Calculated properties

SnVS2Se2 in Pm, P = 6 GPa; OFR2; density of states within about 0.2 eV of the Fermi level: 0.527 states/eV per atom; spin polarisation near the Fermi level: 62.25 %; largest spin moment on one atom: 1.181 μB
Al2GaP3 in I-4m2, biaxial ε_∥ = +2%, (001) plane; r2SCAN meta-GGA; strain normal to the (001) plane: -1.901 %
Ti3Mo2Co in P4/mmm; DFT (PBEsol); net magnetic moment: 0.04 μB/atom
RuNb4 in R-3m; MS0; volume: 16.8 Å³/atom
IrTaSi in F-43m, biaxial ε_∥ = -2.25%, (001) plane; evGW0@r2SCAN; theoretical smallest direct gap: 1.893 eV
Al5Ag3 in P-6m2; DFT (PBEsol); bulk modulus: 97 GPa
Ga2BNP2 in Cm; DD-PBE0; theoretical band gap: 0.95 eV
RhPtW in P4/nmm; GAM; volume: 15.3 Å³/atom
RuZrTe in F-43m; TASK; mean electron effective mass: 0.41 m_e
MoNbW8 in P-1, biaxial ε_∥ = -4.5%, (001) plane; MN15-L; density of states within about 0.2 eV of the Fermi level: 0.427 states/eV per atom
Cd3Be2S4Se in R3m; DFT (PBEsol); mean electron effective mass: 0.16 m_e
ZrAl2O5 in Cmcm, biaxial ε_∥ = -1%, (001) plane; r2SCAN meta-GGA; longest distance from O to its first shell of neighbours: 2.279 Å; strain normal to the (001) plane: 1.176 %
dicobalt boride (Co2B) in C2/m; DFT (PBEsol); bulk modulus: 274 GPa
Nb2MoW in Ama2; PET-OMat-S (machine-learned potential); shear modulus (Hill average): 60.00 GPa; Young's modulus (Hill average): 164.6 GPa; highest zone-centre vibration of the computed cell: 298.5 cm⁻¹; energy of mixing from Nb3W and Mo3W in the Pm-3n structure: 2.949 meV/atom; Poisson's ratio (Hill average): 0.371; longitudinal speed of sound in a polycrystal: 5.144 km/s
SnAuIn in F-43m; HSEsol; bulk modulus: 79 GPa
In2CuAgS4 in I-42m; DFT (PBEsol) (remark: without LO-TO splitting); highest zone-center phonon frequency: 322 cm-1
YLa3O in Pm-3m, P = 1.5 GPa; r2SCAN+SOC; theoretical band gap: 0.00 eV
AuRh2Ge in P4/mmm, at the lattice parameters of Rh2CuGe; r2SCAN meta-GGA; mean distance to the nearest neighbour: 2.574 Å; mean distance from the Au site to its 8 nearest neighbours: 2.574 Å
Zr3AlC in Pm-3m; DFT-LDA; density of states within about 0.2 eV of the Fermi level: 0.438 states/eV per atom
ordered ZnS0.75Se0.125Te0.125 in R3m; Stillinger-Weber (force field); shear modulus (Hill average): 32.94 GPa; Young's modulus (Hill average): 89.01 GPa; elastic constant C11: 165.6 GPa; elastic constant C12: 83.23 GPa; elastic constant C13: 69.54 GPa; elastic constant C33: 130.6 GPa
ordered Al0.75Ga0.25P0.5As0.5 in Amm2, -0.8% axial strain in the [100] direction; HSE06 hybrid DFT; theoretical band gap: 1.87 eV
TaLi2NaO4 in C2/m; B1WC (remark: doubtful: it includes the strain energy of another functional's geometry); energy of mixing from Li3TaO4 and Na3TaO4 in the C2/m structure: 29.32 meV/atom
V2ZrBaO8 in P-3m1; PBEsol+U; bulk modulus: 69 GPa
AgLiSO4 in I-4; MACE-MPA-0 (machine-learned potential); elastic constant C44: 11.15 GPa; Poisson's ratio (Hill average): 0.381; longitudinal speed of sound in a polycrystal: 4.003 km/s; transverse speed of sound in a polycrystal: 1.758 km/s; elastic Debye temperature: 240.6 K
RuNiSrSi2 in F222; r2SCAN meta-GGA; volume: 17.5 Å³/atom
InCoMn2 in F-43m; r2SCAN meta-GGA (remark: not the ground state); lowest optical phonon at the zone centre (negative if imaginary): 141.6 cm⁻¹
NiInF6 in R-3, +1.5% axial strain in the [0001] direction; N12; density of states within about 0.2 eV of the Fermi level: 0.521 states/eV per atom; spin polarisation near the Fermi level: 100 %; largest spin moment on one atom: 0.791 μB
TiNbMoSi6 in P2; DFT-LDA; density of states within about 0.2 eV of the Fermi level: 0.336 states/eV per atom
InNb4C2Te in P-6m2; HSE06 hybrid DFT; density of states within about 0.2 eV of the Fermi level: 0.419 states/eV per atom
TlLi2AsO4 in I-42m; SevenNet-0 (machine-learned potential) (remark: without LO-TO splitting); highest zone-center phonon frequency: 721 cm-1
α-AuTi; r2SCAN meta-GGA; volume: 16.9 Å³/atom; vs experimental value: AuTi (Pm-3m): volume 17.23 Å³/atom (diffraction)
Pt3Mo2Mg in P4/mmm; HSE06 hybrid DFT; theoretical band gap: 0.00 eV